Calculated properties

At the r2SCAN+rVV10 level, CoSb2F12 in P-1 shows a largest local spin magnetic moment μ_spin of 2.711 μB. Experiment gives MnKF4 (P21/c) an ordered moment of 3.06 μB (for Mn, low temperature, neutron diffraction). At the PBEsol level, MnKF4 in No. 14 shows a largest local spin magnetic moment μ_spin of 3.313 μB. Measurements on DyOCl (P4/nmm) find an ordered moment of 10.1 μB (tetragonal PbFCl-type, for Dy, 3.5 K, powder neutron diffraction). According to mTASK, DyOCl in P4/nmm has a largest local spin magnetic moment μ_spin of 4.717 μB. At the r2SCAN level, Ga3InFe2Se8 in No. 5 shows a largest local spin magnetic moment μ_spin of 3.359 μB. At the PBEsol+SOC level, the (110) surface of ReTl2Cl2Br4 in No. 12 (5.7 Å film) (remark: not the ground state) shows a largest local spin magnetic moment μ_spin of 2.156 μB and a magnitude of the largest atomic orbital magnetic moment of 0.042 μB. At the LDA level, a neutral silicon vacancy defect (site 4 of 5) in Ge9Si5 in No. 8 (42-atom cell) shows a largest local spin magnetic moment μ_spin of 0.000 μB. At the PBEsol level, the (010) surface of HNiOCl in R3m (6.5 Å film) (remark: doubtful: the result may have an error that comes from the set-up or the analysis) shows a largest local spin magnetic moment μ_spin of 1.533 μB. At the AM05 level, Ba substituting for Rb (site 2 of 2) in Rb4KH5 in R-3m (1 in 12) shows a largest local spin magnetic moment μ_spin of 0.053 μB. At the r2SCAN level, Sb substituting for Po (site 2 of 2) in Cs3PoSe in P-6 (1 in 6) (remark: doubtful) shows a largest local spin magnetic moment μ_spin of 0.729 μB. According to PBEsol, the (11-20) surface of RbCrSe2 in P-3m1 (7.6 Å film) has a largest local spin magnetic moment μ_spin of 2.826 μB. According to r2SCANh, MnNa2Br2Cl2 in No. 25 has a largest local spin magnetic moment μ_spin of 4.576 μB. Experimentally, WMn3O6 (Ni3TeO6-type, R3) has an ordered moment of 4.2 μB (for Mn, 5 K, neutron powder diffraction). At the Hartree-Fock level, WMn3O6 in No. 148 (remark: not the ground state) shows a largest local spin magnetic moment μ_spin of 4.524 μB. According to HSE06, AuAgRh2P4O16 in No. 12 has a largest local spin magnetic moment μ_spin of 0.590 μB. At the WC level, RuCs4O4 in No. 87 (remark: not the ground state) shows a largest local spin magnetic moment μ_spin of 1.265 μB. At the r2SCAN level, a (0001) slab of NiBa2F6 (about 9 Å thick (on the ordered crystal's own axes), with Ca for the outermost Ba) shows a largest local spin magnetic moment μ_spin of 1.721 μB. At the r2SCAN0 level, molybdenum at the yttrium position in M-NbYO4 (1 in 4) (remark: doubtful: differences from other cells or methods may come from unequal k-meshes, smearings or other settings) shows a largest local spin magnetic moment μ_spin of 1.981 μB. At the B1WC level, Ge substituting for As (site 1 of 2) in Ba8AgAs5 in I-4 (5% Ge) (remark: doubtful: differences from other cells or methods may come from unequal k-meshes, smearings or other settings) shows a largest local spin magnetic moment μ_spin of 0.257 μB. At the PBEsol level, gallium at the tungsten position (site 1 of 2) in monoclinic WO3 in No. 14 (1 in 8) shows a largest local spin magnetic moment μ_spin of 0.621 μB. According to AM05, V3Ba2O9 in No. 4 has a largest local spin magnetic moment μ_spin of 0.914 μB. At the HSE06 level, chromium at the molybdenum position (site 1 of 2) in Mo2W3TaN6 in No. 156 (25% Cr) (remark: doubtful: differences from other cells or methods may come from unequal k-meshes, smearings or other settings) shows a largest local spin magnetic moment μ_spin of 1.980 μB. At the HISS level, VMoS3Se in No. 156 shows a largest local spin magnetic moment μ_spin of 1.267 μB. At the r2SCAN level, the (001) surface of VTi2O6 in No. 58 (12.4 Å film) shows a largest local spin magnetic moment μ_spin of 0.793 μB. According to r2SCAN+rVV10, iron at the vanadium position in CsCl-type RuV (1 in 16) has a largest local spin magnetic moment μ_spin of 3.203 μB. According to r2SCAN+rVV10, the (110) surface of beta-Co2As2O7 in C2/m (5.0 Å film) has a largest local spin magnetic moment μ_spin of 2.595 μB. At the HSE03 level, the (010) surface of MnAg3F7 in No. 8 (10.6 Å film) shows a largest local spin magnetic moment μ_spin of 2.698 μB. According to r2SCAN+rVV10, the (11-20) surface of MnSb2O6 in No. 162 (5.2 Å film) (remark: doubtful: the cell's symmetry or starting geometry may have kept it from a lower structure) has a largest local spin magnetic moment μ_spin of 2.524 μB. According to PBEsol, Zn6Rb12PTe11 in No. 1 has a largest local spin magnetic moment μ_spin of 0.384 μB. In the lab, MoNiO4 (C2/m) shows an ordered moment of 1.45 μB (for Ni, 1.5 K, neutron powder diffraction). At the vdW-DF2 level, alpha-MoNiO4 shows a largest local spin magnetic moment μ_spin of 1.531 μB. At the r2SCAN+rVV10 level, the (100) surface of MnBaAs2O8 in No. 12 (8.1 Å film) (remark: not the ground state) shows a largest local spin magnetic moment μ_spin of 2.219 μB. At the HSE03 level, the (100) surface of AlFe2LaO6 in No. 44 (11.1 Å film) shows a largest local spin magnetic moment μ_spin of 4.095 μB. At the PBEsol level, MnRb2Br4 in No. 139 shows a largest local spin magnetic moment μ_spin of 4.355 μB. According to N12, NiCs2Cl5 in No. 107 has a largest local spin magnetic moment μ_spin of 0.630 μB.